DFT results

compound	symmetry	system	lab value	functional	remark	volume [Å³ per atom]
PbSc2ZrO6	R32, rhombohedral	at 16 GPa	-	PET-OMAD-S (machine-learned potential)	-	11
Hf4VCN4	R3m, rhombohedral	-	-	SevenNet-l3i5 (machine-learned potential)	-	11
PbZrO3	Amm2, orthorhombic	-1.6% biaxial strain in the (010) plane	unstrained PbZrO3 (Amm2): volume = 14.36 Å³/atom (diffraction)	DFT-LDA	-	14
SrAl4	I4/mmm, tetragonal	-	-	PET-MAD-S 1.6 (machine-learned potential)	-	22
WNbCSi	R3m, rhombohedral	+2.4% biaxial strain in the (0001) plane	-	GGA-PBE	-	14
Ir11Ni	P-6m2	-	-	GFN1-xTB (tight binding)	-	15
Pb3Hf2TiO9	Pm, monoclinic	-	-	LDA+U	-	13
Ti3GeO8	Pm, monoclinic	-	-	GGA-PBEsol	-	16
Na2AgCuO4	Amm2, orthorhombic	+1.5% biaxial strain in the (100) plane	-	SevenNet-0 (machine-learned potential)	-	15
ZnAl2HfO6	P-3m1	-	-	PBE+D3(BJ)	-	11
SrAuMnAs2	I-4m2, tetragonal	-	-	GGA-PBEsol	-	21
TiMo3S8	P-6m2, hexagonal	-3% biaxial strain in the (0001) plane	-	rev-vdW-DF2	-	17
A15 Nb3Sn	Pm-3n, cubic	-	volume = 18.42 Å³/atom (diffraction)	PET-OMat-S (machine-learned potential)	-	19
Li2TaNbO6	R-3, rhombohedral	-2% biaxial strain in the (10-10) plane	-	GGA-PBE	-	11
Hf2Zr5N7	C2/m	+2.4% biaxial strain in the (010) plane	-	GGA-PBEsol	-	12
TaNbRu2	P4/mmm, tetragonal	-2.4% biaxial strain in the (001) plane	-	PET-OMat-S (machine-learned potential)	-	16
InGa2AlP4	Cm	-	-	GGA-PBEsol	-	21
Sn	Pm-3m, cubic	at 4 GPa	Sn (I41/amd) at ambient pressure: volume = 27.05 Å³/atom (diffraction)	GGA-PBEsol	-	26
CoRu	R-3m	-	-	GGA-PBEsol	not the ground state	12
CdZnSe2	P3m1	at 2 GPa	-	PET-MAD-S 1.6 (machine-learned potential)	-	25
BaCrSTe	Pmm2, orthorhombic	-	-	GGA-PBEsol	-	28
Ca2HgSb	Fm-3m, cubic	-	-	PET-OMat-S (machine-learned potential)	-	28
WTiMo2Se8	Pm	-	-	PBE+D3(BJ)	-	20
B1 NaH	-	-	volume = 14.53 Å³/atom (diffraction)	GGA-PBEsol	-	14
trigonal Se	P3221	+0.8% biaxial strain in the (10-10) plane	unstrained Se (P3121): volume = 26.10 Å³/atom (diffraction)	vdW-DF-cx	-	24
B3Sb2As	Imm2, orthorhombic	+0.75% biaxial strain in the (001) plane	-	DFT-LDA	-	16
Pb2CaTa3O9	P4/mmm	-	-	GGA-PBEsol	-	13
Sn7Si9	R3m, rhombohedral	-	-	GGA-PBEsol	-	26
Pt2Pd2SiGe3	Pm, monoclinic	-	-	GGA-PBEsol	-	16
Ru5NiGe3Si3	Imm2	+0.8% uniaxial strain along [010]	-	r²SCAN	-	13
Pb5SiC2	P3m1, trigonal	-1.5% biaxial strain in the (0001) plane	-	GGA-PBEsol	-	22
Pb3HfTi2O9	Cmmm, orthorhombic	-	-	GGA-PBEsol	-	13